First-principles data

r²SCAN+D3(BJ) run on tetragonal Ba2ZnCu (P4/mmm, #123) finished: energy of formation = 0.03 eV per atom
RPA@r²SCAN run on RbLi2VO4 (I-42m) finished: energy of formation = -2.34 eV per atom
rSCAN run on YNb2Ge2 (I4/mmm) finished: energy of formation = -0.70 eV per atom
r²SCAN+D3(BJ) run on hexagonal SbSeI (P63mc, #186) finished: energy of formation = -0.44 eV per atom [experiment: SbSeI (Pnma): formation enthalpy = -0.2671 eV/atom (powder, 298 K, electromotive force)]
DFT-HSE06 run on rhombohedral Zr2CO (R3m, #160) (remark: doubtful: it includes the strain energy of another functional's geometry) finished: energy of formation = -1.87 eV per atom
DFT-PBEsol run on tetragonal Ni6GaAs (P4/mmm, #123) finished: energy of formation = -0.30 eV per atom
DFT-r2SCAN run on LaAuSe2 (Pnnm) finished: energy of formation = -1.47 eV per atom
TM run on tetragonal HfRh4Zn2Ga (P4/mmm, #123) finished: energy of formation = -0.79 eV per atom
DFT-r2SCAN run on orthorhombic B4PAsSb2 (Pmm2, #25) finished: energy of formation = 0.12 eV per atom
MACE-MPA-0+D3(BJ) (machine-learned potential) run on trigonal InGa5Sb6 (P3m1, #156) finished: energy of formation = -0.09 eV per atom
DFT-r2SCAN run on trigonal MgCdZn2Te4 (P3m1, #156) finished: energy of formation = -0.66 eV per atom
AM05 run on hexagonal PtAg2Cu3 (P-6m2, #187) (remark: doubtful: it includes the strain energy of another functional's geometry) finished: energy of formation = 0.05 eV per atom
rev-vdW-DF2 run on trigonal Pt3S2Se4 (P-3m1, #164) finished: energy of formation = -0.42 eV per atom
DFT-r2SCAN run on monoclinic Ba2Cu2STe2 (C2/m, #12) finished: energy of formation = -1.31 eV per atom
DFT-HSE06 run on monoclinic Na2CaCl4 (C2/m, #12) finished: energy of formation = -2.19 eV per atom
rev-vdW-DF2 run on In2Ga2S5Se (C2) (remark: doubtful: it includes the strain energy of another functional's geometry) finished: energy of formation = -0.58 eV per atom
DFT-PBEsol run on tetragonal HfSiS4 (I41/amd, #141) finished: energy of formation = -1.06 eV per atom
SCAN run on Sr2ZrAlO6 (Fm-3m) finished: energy of formation = -3.30 eV per atom
DFT-HSE06 run on NbNi4 (I4/m) finished: energy of formation = -0.10 eV per atom
PET-OMat-S (machine-learned potential) run on rhombohedral B6AlP5As2 (R3m, #160) finished: energy of formation = -0.21 eV per atom
rVV10 run on monoclinic Mg6TeS5 (Cm, #8) finished: energy of formation = -1.34 eV per atom
BEEF-vdW run on orthorhombic Ca3YLu2Ir6 (Cmmm, #65) (remark: doubtful: it includes the strain energy of another functional's geometry) finished: energy of formation = -0.55 eV per atom
AM05 run on orthorhombic PbMgSnSe3 (Imm2, #44) finished: energy of formation = -0.74 eV per atom
DFT-r2SCAN run on rhombohedral CsAlSbH (R3m, #160) finished: energy of formation = -0.46 eV per atom
DFT-PBEsol run on monoclinic La6Sb2Se3S (C2, #5) finished: energy of formation = -1.79 eV per atom
HSE06+D3(BJ) run on trigonal Zr2Sn2PtS10 (P-3m1, #164) finished: energy of formation = -1.10 eV per atom
DFT (LDA) run on trigonal AlB2N2P (P3m1, #156) finished: energy of formation = -0.70 eV per atom
DFT-HSE06 run on rhombohedral Ga7NP6 (R3m, #160) (remark: doubtful: it includes the strain energy of another functional's geometry) finished: energy of formation = -0.40 eV per atom
SevenNet-l3i5 (machine-learned potential) run on monoclinic Cs2SrMg2S4 (C2/m, #12) finished: energy of formation = -1.52 eV per atom
DFT-HSE06 run on monoclinic Ag2Ga2Te3S (C2, #5) finished: energy of formation = -0.44 eV per atom
DFT-PBEsol run on rhombohedral Pb4CdTe5 (R-3m, #166) finished: energy of formation = -0.35 eV per atom
DFT-PBEsol run on tetragonal Na2ScBO4 (I-4, #82) finished: energy of formation = -2.46 eV per atom